## C7H8ClNO3S [Cc, #9]
r2SCAN+rVV10 results
mean electron effective mass: 4.10 m_e

## SrCo2F6 (strontium cobalt fluoride) [P-31m, #162]
HSE06 results
calculated band gap: 5.08 eV

## Cs2Ag2PuSe4 (cesium silver plutonium selenide) [C2/m, #12]
r2SCAN+rVV10 results
net magnetic moment: 0.00 μB/atom

## Rb3VOF5 [I4mm, #107]
r2SCAN+U results
magnetisation: 0.063 T

## LiBaYBr6 (lithium barium yttrium bromide) [P-31c, #163]
r2SCAN+rVV10 shifted to the HSE06 gap results
refractive index at long wavelengths: 1.80
electronic permittivity: 3.22
refractive index at 589 nm: 1.83
birefringence at long wavelengths: 0.006
birefringence at 589 nm: 0.006
Abbe number: 31

## intermetallic VCo3Pt12 [P4/mmm, #123]
r2SCAN results
field gradient Vzz (V): -2.17 ×10²¹ V/m²
field gradient's asymmetry (V): 0.00
quadrupole coupling size (V): 2.72 MHz
highest NQR line (V): 0.584 MHz

## Ag6Cl5F [C2/m, #12]
r2SCAN results
mean Bader charge (Ag): 0.64 e
mean Bader charge (Cl): -0.61 e
mean Bader charge (F): -0.78 e

## C13H10CuN2O4 [P2_1, #4]
HSE06 results
calculated band gap: 3.76 eV

## Cs3Tb2DyTe6 (cesium terbium dysprosium telluride) [C2/m, #12]
r2SCAN+rVV10 results
electron mass (along b): 0.40 m_e
electron mass (along a): 0.40 m_e
electron mass (normal to the ab plane): 0.59 m_e

## ThCr2Si2-type TlCo2Se2
r2SCAN results
formation energy: -0.27 eV/atom

## intermetallic MoCrNi14 [P4/mmm, #123]
r2SCAN results
volume: 10.9 Å³/atom

## ScZr2Ga9 [P4/mmm]
r2SCAN results
mean Bader basin volume (Sc): 11.2 Å³
mean Bader basin volume (Zr): 14.9 Å³
mean Bader basin volume (Ga): 18.1 Å³

## intermetallic ScPdSn2 [P4/mmm, #123]
r2SCAN results
volume: 20.2 Å³/atom

## Sr2BiTiO6 (strontium bismuth titanium oxide) [R-3, #148]
r2SCAN results
density: 6.40 g/cm³

## intermetallic CaRh2Zn9 [I4_1/amd, #141]
r2SCAN results
permittivity at 633 nm (ε1): -8.8
permittivity at 633 nm (ε2): 16

## intermetallic La5RhAg4 [P4/mmm, #123]
r2SCAN results
volume: 26.7 Å³/atom

## Ce2NpN2Se2 [C2/m, #12]
HSE06 results
calculated least direct gap: 1.04 eV

## Ni3AsP [P2_1/c, #14]
r2SCAN results
plasma frequency: 2.64 eV
rms Fermi velocity: 2.96 ×10⁵ m/s
resistivity times mean free path: 22.7 ×10⁻¹⁶ Ω m²
lowest plasma frequency: 2.16 eV
highest plasma frequency: 3.10 eV
resistivity times mean free path along best axis: 17.2 ×10⁻¹⁶ Ω m²

## intermetallic La5Cu [P4/mmm, #123]
r2SCAN results
volume: 33.4 Å³/atom

## Hf2Ru5GaB2 (hafnium ruthenium gallium boride) [P4/mbm, #127]
r2SCAN results
states at the Fermi level per eV per atom of its element (Hf 5d): 0.43
states at the Fermi level per eV per atom of its element (Ru 4d): 0.83
states at the Fermi level per eV per atom of its element (Ga 4s): 0.005
states at the Fermi level per eV per atom of its element (Ga 4p): 0.18
states at the Fermi level per eV per atom of its element (B 2p): 0.084

## intermetallic TiIrAl [P-62m, #189]
r2SCAN results
resistivity times mean free path along worst axis: 104 ×10⁻¹⁶ Ω m²

## intermetallic Ag4Au2Ga [P-1, #2]
r2SCAN results
plasma frequency: 6.39 eV
rms Fermi velocity: 9.72 ×10⁵ m/s
resistivity times mean free path: 12.3 ×10⁻¹⁶ Ω m²
lowest plasma frequency: 6.17 eV
highest plasma frequency: 6.51 eV
resistivity times mean free path along best axis: 11.6 ×10⁻¹⁶ Ω m²

## Ga2TeSeS [Cc, #9]
r2SCAN+rVV10 results
electron mass (at 6° from the normal to the ab plane): 0.11 m_e
electron mass (across that direction): 0.23 m_e

## Hf3TiS8 [R-3m]
r2SCAN+rVV10 results
shear modulus: 20.9 GPa
Young's modulus: 53.0 GPa
Poisson ratio: 0.27
density: 5.24 g/cm³
hydrostatic bulk modulus: 28.5 GPa
universal anisotropy index: 14

## intermetallic YAu2In4 [P2_1/m, #11]
r2SCAN results
mean Bader charge (Y): 1.65 e
mean Bader charge (Au): -1.30 e
mean Bader charge (In): 0.24 e

## intermetallic Ba3Au2Ga4 [C2/m, #12]
r2SCAN results
states at Fermi level with spin-orbit coupling: 0.52 per eV per atom

## RbLiP2O6 [Fdd2, #43]
r2SCAN + spin-orbit coupling results
valence spin splitting: 0.00 meV
conduction spin splitting: 0.00 meV

## intermetallic La3CoSn3 [C2/m, #12]
r2SCAN results
net magnetic moment: 0.00 μB/atom

## NaFe3Cl12 (sodium iron chloride) [R3c, #161]
r2SCAN+U+rVV10 results
calculated whole band gap of the insulating spin: 2.79 eV

## CdS (cadmium sulfide) [R3m, #160]
r2SCAN+rVV10 results
mean electron effective mass: 0.16 m_e
experiment: CdS (phase not stated): electron mass = 0.204 m_e (300 K, zincblende and wurtzite not distinguished)

## Mg2ZnSnF8 [Cmmm]
HSE06 results
calculated band gap: 4.79 eV

## TiSnO3 [I4/m]
r2SCAN + spin-orbit coupling results
r2SCAN gap with the coupling: 1.43 eV
experiment: TiSnO3 (R-3): band gap = 1.82 eV (powder, diffuse reflectance)